AlAg2BSe4 [#82] was studied in r2SCAN+rVV10, where its bulk modulus B0 equals 70 GPa.
In experiments on Mo5SiB2 (I4/mcm), the bulk modulus is 277 GPa (single crystal, isotropic average of single-crystal elastic constants). Within r2SCAN, Mo5SiB2 [I4/mcm] is found to have a bulk modulus B0 of 285 GPa.
Within r2SCAN+rVV10, Cd4SiSe6 [#9] is found to have a bulk modulus B0 of 39 GPa.
V3YBa2O11 [#14] was studied in r2SCAN+U, where its bulk modulus B0 equals 72 GPa.
Mg5Ta4O15 [P-3c1] was studied in r2SCAN, where its bulk modulus B0 equals 176 GPa.
ZrTlTe2 [#164] was studied in r2SCAN+rVV10, where its bulk modulus B0 equals 42 GPa.
Within r2SCAN+U, Mo31SbO48 [#146] is found to have a bulk modulus B0 of 194 GPa.
Within r2SCAN+rVV10, TiCs2S3 [#63] is found to have a bulk modulus B0 of 29 GPa.
GePN3 [#4] was studied in r2SCAN, where its bulk modulus B0 equals 121 GPa.
Ir3CeB2 [#191] was studied in r2SCAN, where its bulk modulus B0 equals 259 GPa.
spinel zinc rhodium oxide was studied in r2SCAN+rVV10, where its bulk modulus B0 equals 207 GPa.
Zr3Y2Ge4 [#62] was studied in r2SCAN, where its bulk modulus B0 equals 105 GPa.